As measured, PtFe (P4/mmm) has a formation enthalpy of -45.9 kJ/mol (give or take 0.02). According to DFT (PBE), cubic PtFe (Pm$\bar{3}$m, #221) (remark: not the ground state) has a ΔE$_f$ of -0.06 eV atom⁻¹.
At the DFT (PBEsol) level, cubic V$_3$Al (Pm$\bar{3}$n, #223) (FM ordering) (remark: doubtful: it includes the strain energy of another functional's geometry) shows a ΔE$_f$ of -0.13 eV atom⁻¹.
According to MS2, monoclinic Ni$_2$Pd$_2$Si$_3$Ge (Pm, #6) (remark: doubtful: it includes the strain energy of another functional's geometry) has a ΔE$_f$ of -0.36 eV atom⁻¹.
According to DFT (PBE), monoclinic Ca$_3$Mg$_3$N$_4$ (P2/m, #10) has a ΔE$_f$ of -0.66 eV atom⁻¹.
According to AM05, hexagonal Hf$_9$Zr (P$\bar{6}$m2, #187) has a ΔE$_f$ of 0.00 eV atom⁻¹.
According to rev-vdW-DF2, trigonal AlBNP (P3m1, #156) has a ΔE$_f$ of -0.12 eV atom⁻¹.
According to MACE-MPA-0 (machine-learned potential), tetragonal BaNi$_2$AsSb (I4mm, #107) has a ΔE$_f$ of -0.57 eV atom⁻¹.
At the PBE+rVV10L level, orthorhombic FeNbO$_4$ (Cmmm, #65) (remark: doubtful: it includes the strain energy of another functional's geometry) shows a ΔE$_f$ of -2.09 eV atom⁻¹.
At the DFT (PBEsol) level, cubic MnFeCoAl (F$\bar{4}$3m, #216) shows a ΔE$_f$ of -0.26 eV atom⁻¹.
According to r2SCAN meta-GGA, rhombohedral Ru$_4$Ge$_3$Si (R3, #146) (remark: doubtful: it includes the strain energy of another functional's geometry) has a ΔE$_f$ of -0.36 eV atom⁻¹.
At the PBE+D3(BJ) level, orthorhombic AlB$_7$N$_8$ (Cmm2, #35) shows a ΔE$_f$ of -1.11 eV atom⁻¹.
At the revPBE level, ZrTi2PtSi4 (Pm) shows a ΔE$_f$ of -0.60 eV atom⁻¹.
At the PBE+D3(BJ) level, rhombohedral BiSbSTe$_2$ (R3m, #160) shows a ΔE$_f$ of -0.22 eV atom⁻¹.
Experimentally, FeVO4 (P-1) has a formation enthalpy of -277.72 kcal/mol (298 K). According to r2SCAN meta-GGA, orthorhombic FeVO$_4$ (Cmcm, #63) (remark: doubtful: it includes the strain energy of another functional's geometry) has a ΔE$_f$ of -2.13 eV atom⁻¹.
At the TPSS level, orthorhombic Mn$_5$NiSnGe (Amm2, #38) (remark: doubtful: it includes the strain energy of another functional's geometry) shows a ΔE$_f$ of -0.03 eV atom⁻¹.
According to DFT (PBE), Ba2SrNi6P6 (Immm) has a ΔE$_f$ of -0.80 eV atom⁻¹.
According to PET-OMat-S (machine-learned potential), Sc3InN4 (P4/mmm) has a ΔE$_f$ of -1.38 eV atom⁻¹.
According to RPBE, orthorhombic ZrTiSiGe (Pmm2, #25) (remark: doubtful: it includes the strain energy of another functional's geometry) has a ΔE$_f$ of -0.49 eV atom⁻¹.
At the MACE-MPA-0 (machine-learned potential) level, cubic SrPb$_3$ (Pm$\bar{3}$m, #221) shows a ΔE$_f$ of -0.35 eV atom⁻¹.
At the DFT (PBE) level, Sn2SiGe3 (Cm) shows a ΔE$_f$ of 0.06 eV atom⁻¹.
According to r2SCAN+rVV10, Ge4SSe3 (Imma) (remark: doubtful: it includes the strain energy of another functional's geometry) has a ΔE$_f$ of -0.17 eV atom⁻¹.
At the AM05 level, CdZn4Te5 (I-4m2) (remark: doubtful: it includes the strain energy of another functional's geometry) shows a ΔE$_f$ of -0.38 eV atom⁻¹.
At the r2SCAN meta-GGA level, hexagonal NbTaN$_2$ (P$\bar{6}$m2, #187) (P$\bar{6}$m2 configuration, 62% heteroatomic pairs) shows a ΔE$_f$ of -1.37 eV atom⁻¹.
According to r2SCAN meta-GGA, Ga3P2As (Imm2) has a ΔE$_f$ of -0.50 eV atom⁻¹.